DFT results

Crystal, Space group, Case, Functional, Remark, Result, measured
ZrTaSnSe6, -, free-standing 2D crystal, r2SCAN, doubtful: it includes the strain energy of another functional's geometry, formation enthalpy -0.9 eV atom⁻¹, -
ordered MgSn0.5Si0.5N2, "I-4, #82", -, PBE, -, volume per atom 12 Å^3/atom, -
Li5Bi, "R32, #155", "(10-10) surface plane, 6.1 Å thick", PBEsol, -, N(E) within ~0.2 eV of E_F 0.399 states/eV per atom, -
NiAg2Al5, "Pmm2, #25", "(110) surface plane, 11.6 Å thick", PBEsol, -, vacuum work function 4.3 eV, -
Fe2CoNi3B6, "Amm2, #38", "Cu at the Ni position (site 2 of 2), 1 out of 6", PET-OMat-S (machine-learned potential), -, energy of substitution 1.2 eV, -
Ga5PN3As, "Cm, #8", -, PBE+D3(BJ), doubtful: it includes the strain energy of another functional's geometry, formation enthalpy -0.3 eV atom⁻¹, -
gallium(II) telluride (GaTe), -, free-standing 2D crystal, PBEsol, -, ionization energy 5.0 eV, -
NbW2, "Fmmm, #69", -, PBE, -, cell parameter a 3.209 Å; lattice parameter b 4.551 Å; cell parameter along the c axis 13.70 Å; density 15.29 g/cc; ⟨d_NN⟩ 2.750 Å; minimum interatomic distance 2.733 Å, -
ScSi2NbO8, I-4m2, -, PBEsol, -, ε(0) 15, -
ordered MoSSe0.5Te0.5, "P3m1, #156", "P at the Te position, 1 out of 4", PBE, doubtful, cell spin magnetic moment 0.000 Bohr magnetons; highest spin magnetic moment among all atomic sites 0.000 Bohr magnetons, -
ordered Hg0.5Zn0.5Se, "P63mc, #186", "(10-10) surface plane, 7.3 Å thick", PBE, -, ionization energy 5.4 eV, -
TiSnO4, "I-4m2, #119", "(100) surface plane, 5.8 Å thick", AM05, -, E_vac − E_CBM 4.2 eV, -
Ru3Ga, "P63/mmc, #194", -, LDA (VWN), -, N(E) within ~0.4 eV of E_F 1.290 states/eV per atom, -
NaMnP, P4/nmm, "(100) surface, 9.3 Å film", PBEsol, -, vacuum work function 3.2 eV, -
ordered Sr0.5Ca0.5Br1.5Cl0.5, "R3m, #160", -, rev-vdW-DF2, -, formation enthalpy -2.4 eV atom⁻¹, -
KAg3Se2, "C2/m, #12", -, PBEsol, doubtful: it includes the strain energy of another functional's geometry, formation enthalpy -0.4 eV atom⁻¹, -
In2NP, "P3m1, #156", "(11-20) surface plane, 3.9 Å thick", PBE, -, specific surface energy 0.4 J/m2, -
Ti5C2N3, "R-3m, #166", "B at the C position, doped with 25% boron", LDA, -, N(E) within ~0.4 eV of E_F 0.348 states/eV per atom, -
Cs2ZrBr3I3, "R3m, #160", "neutral vacancy on the Zr sublattice, 36-site supercell", LDA, -, cell spin magnetic moment 2 Bohr magnetons; highest spin magnetic moment among all atomic sites 0.965 Bohr magnetons, -
ordered Ga0.8Al0.2Sb0.4As0.6, "Cm, #8", -, MACE-MPA-0 (machine-learned potential), -, polycrystalline longitudinal sound velocity 4.323 km s⁻¹; transverse sound velocity v_t of the polycrystalline aggregate 2.395 km s⁻¹; elastic-constant Debye temperature T_D 268.5 K, -
1T-zirconium ditelluride, -, "Cl at the Te position, 1 out of 18", PET-MAD-S 1.6 (machine-learned potential), doubtful: it includes the strain energy of another functional's geometry, energy of substitution -1.4 eV, -
Pd3P2S8, P-3m1, "sheet, 2 layers", r2SCAN, -, ionization energy 6.6 eV, -
alpha-V2O5, Pmmn, -, r2SCAN+D3(BJ), -, cell parameter a 3.534 Å; lattice parameter b 11.54 Å; cell parameter along the c axis 4.269 Å; density 3.469 g/cc; ⟨d_NN⟩ 1.685 Å; average interlayer spacing 4.269 Å, "a = 3.562 Å (12 K, X-ray powder diffraction, on the paper's own axes), density = 3.352 g/cm³ (orthorhombic, 298 K)"
Nb2WVO8, "Cmm2, #35", -, PBEsol, not the ground state, cell parameter a 6.729 Å; lattice parameter b 6.819 Å; cell parameter along the c axis 5.780 Å; density 6.869 g/cc; ⟨d_NN⟩ 1.965 Å; minimum interatomic distance 1.904 Å, -